When monoclinic LaV₃O₉ in P2₁/m is calculated with DFT-HSE06, the computed minimum vertical gap between the valence and conduction bands is 4.38 eV, the theoretical density is 4.16 g cm⁻³ and the signed distance to the hull of all other phases (positive above) is 23 meV/atom.

When AgGaSeS (alloy, I-42d) is measured, the band gap is 2.33 eV (nanostructure, UV-vis absorption edge extrapolation). We ran DFT-HSE06 on AgGaSeS in Cc and found that its computed minimum vertical gap between the valence and conduction bands is 1.85 eV.

When tetragonal Ba₂Fe₂OS₂F₂ in I4/mmm is calculated with DFT-HSE06, the computed minimum vertical gap between the valence and conduction bands is 3.20 eV.

We ran DFT-HSE06 on andalusite-type Al₂GeO₅ and found that its computed minimum vertical gap between the valence and conduction bands is 5.74 eV, its theoretical density is 3.80 g cm⁻³ and its signed distance to the hull of all other phases (positive above) is 9 meV/atom.